First-principles data

PET-MAD-S 1.6 (machine-learned potential) predicts that TaGe2 (Fddd) has a volume of 15.9 Å^3/atom. Measurements on TaGe2 (P6222) find a volume of 15.79 Å³/atom (diffraction).
GGA-PBEsol gives GaCsBr3 (P-1) a volume of 38.6 Å^3/atom.